DFT results

stannite-type copper cadmium tin selenide, -1.6% isotropic strain within the (001) plane | DFT-r2SCAN | volume 24 A^3/atom [lab value: unstrained Cu2CdSnSe4 (I-42m): volume = 24.26 Å³/atom (diffraction)]
Li4ZrS3O [Cmc21] | SevenNet-l3i5 (machine-learned potential) | volume 18 A^3/atom
Sn-Ag-In compound SnAg2In [Fm-3m], at 12 GPa | PET-MAD-S 1.6 (machine-learned potential) | volume 18 A^3/atom
Cd2SO [P4/mmm], -1% isotropic strain within the (110) plane | PET-OMat-S (machine-learned potential) | volume 17 A^3/atom
Ga3AlO6 (gallium aluminum oxide) [Cm], -0.5% isotropic strain within the (001) plane | GFN1-xTB (tight binding) | volume 11 A^3/atom
MnSiO4 [P213] | PBE+U | volume 18 A^3/atom
PtNi2 [I4/mmm], -1.6% uniaxial strain along [110] | DFT-PBE | volume 13 A^3/atom
Cu2In2S3Se [C2], -1.5% isotropic strain within the (001) plane | PBE+D3 | volume 22 A^3/atom
CuAu-ordered Ga2AsSb [P-4m2] | DFT-PBE | volume 27 A^3/atom
Cd2As3I [C2/c], +1.5% isotropic strain within the (001) plane | PET-OMat-S (machine-learned potential) | volume 29 A^3/atom [lab value: unstrained Cd2As3I (C2/c): volume = 26.35 Å³/atom (diffraction)]
Zn3STe2 [C222] | MACE-MPA-0 (machine-learned potential) | volume 26 A^3/atom
Mg2CdZnO4 (magnesium cadmium zinc oxide) [P4mm], uniaxial strain ∥ [110]: +0.8% | DFT-PBEsol | volume 11 A^3/atom
Sc2MnSiN4 [P-6m2] | PET-OMat-S (machine-learned potential) | volume 12 A^3/atom
In2PAs [Cm], +2% uniaxial strain along [100] | DFT-PBE | volume 28 A^3/atom
beta-brass (CuZn) [Pm-3m] | DFT-PBE | volume 13 A^3/atom [lab value: volume = 12.77 Å³/atom (diffraction)]
delta-molybdenum mononitride [P63mc], -1% isotropic strain within the (0001) plane | DFT-PBE | volume 10 A^3/atom [lab value: unstrained MoN (P63mc): volume = 10.01 Å³/atom (diffraction)]
YScInN3 (yttrium scandium indium nitride) [I4mm], +2% isotropic strain within the (100) plane | DFT-r2SCAN | volume 13 A^3/atom
Rh-Cu-Al compound Rh3Cu3Al2 [R-3m] | SevenNet-l3i5 (machine-learned potential) | volume 14 A^3/atom
Hg6SeS2Te3 [P31m] | DFT-PBE | volume 33 A^3/atom
Pt-Ir-Al compound Pt3IrAl4 [R3], uniaxial strain ∥ [0001]: -2% | r2SCAN+rVV10 | volume 14 A^3/atom
Cu2MgSiO4 [P-3m1] | rigid-ion Morse (force field) | volume 11 A^3/atom
Fe-Co-Ni compound Fe3CoNi2 [P4/mmm], -1% isotropic strain within the (001) plane | MEAM (force field) | volume 11 A^3/atom
Nb3ZrCN3 [Pm], +1.2% isotropic strain within the (001) plane | CHGNet 0.3.0 (machine-learned potential) | volume 11 A^3/atom
RuAl2 [I4/mmm], -1% uniaxial strain along [100] | SevenNet-0 (machine-learned potential) | volume 14 A^3/atom